Formula & Space group & Case & Functional & Remark & Result & expt. \\
\hline
tetragonal Ca1 K1 Sb1 & P4/nmm, No. 129 & - & DFT (PBEsol) & - & lowest optical-branch frequency at the BZ center (negative for an imaginary mode) 54.20 1/cm; average high-frequency dielectric constant 6.224; zero-frequency electronic refractive index (directional average) 2.495 & - \\
hexagonal ordered Mg$_{0.75}$Hg$_{0.25}$O & P$\bar{6}$m2, No. 187 & - & DFT (r2SCAN) & doubtful: the gap is so narrow that the bands may be inverted & effective mass of electrons 0.13 m_e & - \\
tetragonal Al1 B1 In2 N4 & I$\bar{4}$, No. 82 & - & DD-RSH-CAM & - & calculated lowest direct bandgap 2.812 eV & - \\
CrB-type YSi & - & - & OFR2 & - & mean atomic volume 21.3 Å3/atom & - \\
KNaCdSnS4 & I-4 & - & DFT (r2SCAN) & - & harmonic average of the effective mass of holes over crystal directions 0.950 m_e & - \\
tetragonal Al1 Sr1 & I4/mmm, No. 139 & - & r2SCAN+rVV10 & - & N(E) within ~0.2 eV of E$_{F}$ 0.643 states/eV per atom & - \\
hexagonal MoP & - & +0.5% biaxial strain in the (0001) plane & WC & - & mean atomic volume 14.4 Å3/atom & unstrained MoP (P-6m2): volume 14.35 Å³/atom (diffraction) \\
orthorhombic Ag1 Cu1 Ga2 Pt4 & Cmmm, No. 65 & - & vdW-DF3-opt2 & - & mean atomic volume 14.7 Å3/atom & - \\